When Mo3ReS5TeSe2 in Pm is calculated with LDA, the volume per atom is 18 Å³/atom. We ran GGA-PBEsol on GaAl3Sb4 in Amm2 and found that its volume per atom is 29 Å³/atom. We ran SevenNet-0+D3(BJ) (machine-learned potential) on wurtzite boron phosphide and found that its volume per atom is 11 Å³/atom. Experiment gives BP (F-43m) a volume of 11.68 Å³/atom (diffraction). We ran MACE-MPA-0 (machine-learned potential) on LiBaGaP2 in I-4m2 and found that its volume per atom is 22 Å³/atom. When Fe (iron) in Fm-3m, cubic is calculated with GGA-PBEsol (remark: doubtful), the volume per atom is 10 Å³/atom. As measured, Fe (Im-3m) has a volume of 11.76 Å³/atom (298 K, diffraction). We ran r2SCAN+D3(BJ) on LiSbO3 (lithium antimonate) in R-3, rhombohedral and found that its volume per atom is 11 Å³/atom. In experiments on LiSbO3 (Pnna), the volume is 10.78 Å³/atom (diffraction). When Ge1 Si1 Ta6 in Pm-3, cubic is calculated with PET-OMAD-S (machine-learned potential), the volume per atom is 16 Å³/atom. When In4P3As in Amm2 is calculated with revTPSS, the volume per atom is 27 Å³/atom.